First-principles data

Compound, Space group, System, measured, Theory, Result
ordered Ge0.5Sn2.5N4, "I-4, No. 82", -, -, PET-OMat-S (machine-learned potential), G_VRH 44.86 GPa; Hill-averaged Young's modulus 115.4 GPa; C11 115.9 GPa; C12 84.68 GPa; C13 72.14 GPa; C33 120.1 GPa
Mg2Cu3Au, "R-3m, No. 166", -, -, SevenNet-0 (machine-learned potential), G_VRH 31.14 GPa; Hill-averaged Young's modulus 84.67 GPa; C11 141.7 GPa; C12 73.97 GPa; C13 78.02 GPa; C33 161.5 GPa
HAlO2, "Pmn21, No. 31", -, "shear modulus 145.2 GPa (single crystal, Brillouin scattering), longitudinal speed of sound 10.04 km/s (single crystal, 295 K, Brillouin scattering), transverse speed of sound 6.41 km/s (single crystal, 295 K, Brillouin scattering)", r²SCAN+D4+SOC, G_VRH 151.9 GPa; Hill-averaged Young's modulus 355.1 GPa; ν_H 0.169; aggregate compressional wave velocity V_P 10.35 km/s; transverse acoustic velocity v_T in polycrystalline form 6.531 km/s
ordered GdGe0.5Si0.5, "Amm2, No. 38", -, -, PET-OMat-S (machine-learned potential), G_VRH 38.73 GPa; Hill-averaged Young's modulus 96.81 GPa; ν_H 0.250; aggregate compressional wave velocity V_P 3.950 km/s; transverse acoustic velocity v_T in polycrystalline form 2.281 km/s; elastic Debye temperature θ_D 264.5 K
wurtzite Si0.5Ge0.5, "P63mc, No. 186", -, -, GFN1-xTB (tight binding), G_VRH 37.86 GPa; Hill-averaged Young's modulus 97.34 GPa; E − E(R-3m) 16.48 meV/atom
Ca3AsBr3, "Pm-3m, No. 221", -, -, DFT (LDA), G_VRH 27.12 GPa; Hill-averaged Young's modulus 66.86 GPa; C11 101.1 GPa; C12 11.99 GPa; C44 19.22 GPa
cadmium metastannate (CdSnO3), "R32, No. 155", -, -, MACE-MPA-0+D3(BJ) (machine-learned potential), G_VRH 48.96 GPa; Hill-averaged Young's modulus 132.2 GPa; C11 236.7 GPa; C12 142.8 GPa; C13 98.30 GPa; C33 190.2 GPa
L12 Fe3Pt, -, -, -, PET-OMat-S (machine-learned potential), G_VRH 38.77 GPa; Hill-averaged Young's modulus 106.0 GPa; C11 154.7 GPa; C12 122.5 GPa; C44 68.86 GPa; ν_H 0.367
AgCuAl2, "Imm2, No. 44", -, -, PET-OMat-S (machine-learned potential), G_VRH 32.90 GPa; Hill-averaged Young's modulus 88.78 GPa; ν_H 0.349; aggregate compressional wave velocity V_P 4.802 km/s; transverse acoustic velocity v_T in polycrystalline form 2.312 km/s; elastic Debye temperature θ_D 312.4 K
ordered Mg0.75Zn0.25O, "Pm-3m, No. 221", -, -, DFT-PBEsol, G_VRH 111.5 GPa; Hill-averaged Young's modulus 273.8 GPa; E − E(C2/m) -0.74 meV/atom
CoCu, R-3m, -, -, MACE-MPA-0 (machine-learned potential), G_VRH 76.98 GPa; Hill-averaged Young's modulus 201.4 GPa; C11 331.0 GPa; C12 149.3 GPa; C13 84.36 GPa; C33 292.1 GPa
GeSi8C3, "Cm, No. 8", -, -, PET-MAD-S 1.6 (machine-learned potential), G_VRH 56.78 GPa; Hill-averaged Young's modulus 141.9 GPa; ν_H 0.249; aggregate compressional wave velocity V_P 7.666 km/s; transverse acoustic velocity v_T in polycrystalline form 4.430 km/s; elastic Debye temperature θ_D 581.7 K
BaPbTiSnO6, Aem2, -, -, SevenNet-l3i5 (machine-learned potential), G_VRH 31.82 GPa; Hill-averaged Young's modulus 77.80 GPa; highest Γ-point phonon frequency of the simulation cell 771.2 cm-1; energy relative to the ordered Imm2 structure 3.036 meV/atom; ν_H 0.223; aggregate compressional wave velocity V_P 3.701 km/s
YSc2In2N5, "Cmcm, No. 63", -, -, SevenNet-l3i5 (machine-learned potential), G_VRH 93.93 GPa; Hill-averaged Young's modulus 236.8 GPa; highest Γ-point phonon frequency of the simulation cell 567.4 cm-1; energy relative to the ordered I4mm structure 4.613 meV/atom; ν_H 0.261; aggregate compressional wave velocity V_P 6.854 km/s
Ti7CN6, "R-3m, No. 166", -, -, PET-OMat-S (machine-learned potential), G_VRH 161.1 GPa; Hill-averaged Young's modulus 403.1 GPa; C11 480.2 GPa; C12 158.9 GPa; C13 172.0 GPa; C33 461.7 GPa
fluorite-type AuGa2, -, -, -, CHGNet 0.3.0 (machine-learned potential), G_VRH 3.82 GPa; Hill-averaged Young's modulus 11.25 GPa; C11 74.60 GPa; C12 68.75 GPa; C44 4.56 GPa; ν_H 0.473
MoNbN2, "P3m1, No. 156", -, -, MACE-MPA-0 (machine-learned potential), G_VRH 21.45 GPa; Hill-averaged Young's modulus 61.97 GPa; C11 235.3 GPa; C12 166.3 GPa; C13 147.6 GPa; C33 293.4 GPa
Hg3SSe2, "I-4m2, No. 119", -, -, DFT-PBEsol, G_VRH 14.58 GPa; Hill-averaged Young's modulus 40.13 GPa; C11 80.04 GPa; C12 33.87 GPa; C13 48.79 GPa; C33 63.82 GPa
CoPdPt, "I4mm, No. 107", -, -, EAM (force field), G_VRH 69.51 GPa; Hill-averaged Young's modulus 190.0 GPa; C11 352.2 GPa; C12 164.2 GPa; C13 208.9 GPa; C33 276.3 GPa
Mn3Co, "P4/mmm, No. 123", -, -, PET-OMat-S (machine-learned potential), G_VRH 60.86 GPa; Hill-averaged Young's modulus 159.1 GPa; C11 268.8 GPa; C12 55.15 GPa; C13 114.5 GPa; C33 151.5 GPa
Ba2Te3, I41md, -, -, DFT-PBE, G_VRH 9.15 GPa; Hill-averaged Young's modulus 24.39 GPa; C11 47.08 GPa; C12 3.57 GPa; C13 17.67 GPa; C33 50.99 GPa
open-framework silicon (Si24), -, -, "Si (Fd-3m): Poisson's ratio 0.28 (298 K), Vickers hardness 12 GPa, longitudinal speed of sound 8.43 km/s (approximate, anisotropic); Si (phase not stated): shear modulus 66.5 GPa (isotropic average), Young's modulus 160 GPa (membrane material)", MACE-MPA-0 (machine-learned potential), "G_VRH 41.20 GPa; Hill-averaged Young's modulus 103.9 GPa; energy with respect to the hexagonal diamond structure 105.5 meV/atom; ν_H 0.261; hardness (Vickers, empirical estimate) 6.222 GPa; aggregate compressional wave velocity V_P 7.704 km/s"
Sn3S4Se2, "P3m1, No. 156", -, -, MACE-MPA-0+D3(BJ) (machine-learned potential), G_VRH 21.14 GPa; Hill-averaged Young's modulus 52.82 GPa; C11 118.0 GPa; C12 40.08 GPa; C13 8.27 GPa; C33 34.84 GPa
Cu2CdZnO4, "P4/mmm, No. 123", -, -, SevenNet-l3i5 (machine-learned potential), G_VRH 47.65 GPa; Hill-averaged Young's modulus 130.0 GPa; C11 198.9 GPa; C12 140.8 GPa; C13 130.8 GPa; C33 233.3 GPa
Ga4Al2P3As3, "P-4m2, No. 115", -, -, SevenNet-0 (machine-learned potential), G_VRH 31.81 GPa; Hill-averaged Young's modulus 83.25 GPa; C11 116.7 GPa; C12 39.82 GPa; C13 57.18 GPa; C33 111.7 GPa
caesium arsenide (Cs3As), "Fm-3m, No. 225", 2 GPa, -, PBE+D3(BJ), G_VRH 7.59 GPa; Hill-averaged Young's modulus 20.45 GPa; C11 24.45 GPa; C12 21.38 GPa; C44 18.57 GPa
Ga2Al2N3P, Pmm2, -, -, PET-OMAD-S (machine-learned potential), G_VRH 74.32 GPa; Hill-averaged Young's modulus 191.3 GPa
Sc3GaC, "Pm-3m, No. 221", -, -, PBE+rVV10L, G_VRH 88.03 GPa; Hill-averaged Young's modulus 205.7 GPa; C11 237.9 GPa; C12 36.12 GPa; C44 80.36 GPa; ν_H 0.168
LaGe3, "Pm-3m, No. 221", -, -, MACE-MPA-0 (machine-learned potential), G_VRH 34.04 GPa; Hill-averaged Young's modulus 88.31 GPa; C11 104.7 GPa; C12 56.44 GPa; C44 42.87 GPa; ν_H 0.297
Ag6Cu6Sn3Sb, "Pmm2, No. 25", -, -, MACE-MPA-0 (machine-learned potential), G_VRH 18.29 GPa; Hill-averaged Young's modulus 50.87 GPa; ν_H 0.391; aggregate compressional wave velocity V_P 3.349 km/s; transverse acoustic velocity v_T in polycrystalline form 1.419 km/s; elastic Debye temperature θ_D 185.0 K
Ag3In3SnSb, "Pm, No. 6", -, -, PET-OMAD-S (machine-learned potential), G_VRH 11.73 GPa; Hill-averaged Young's modulus 32.99 GPa; ν_H 0.406; aggregate compressional wave velocity V_P 2.989 km/s; transverse acoustic velocity v_T in polycrystalline form 1.191 km/s; elastic Debye temperature θ_D 141.7 K
Ca2Sb, "I4/mmm, No. 139", fixed La2Sb cell, -, PET-OMAD-S (machine-learned potential), G_VRH 24.46 GPa; Hill-averaged Young's modulus 56.83 GPa; C11 66.58 GPa; C12 12.28 GPa; C13 11.07 GPa; C33 51.83 GPa